| Compound | Symmetry | Theory | Result | expt. |
|---|---|---|---|---|
| rhombohedral indium sesquiselenide | R3m | HSE06 with spin-orbit coupling | calculated energy gap 1.29 eV | band gap 1.25 eV (alpha (3R), rhombohedral layered, 300 K, scanning tunnelling spectroscopy) |
| hexagonal Nb₅NiGe₃(101̄0) surface | P6₃/mcm | r²SCAN | E_vac − EF 4.57 eV | - |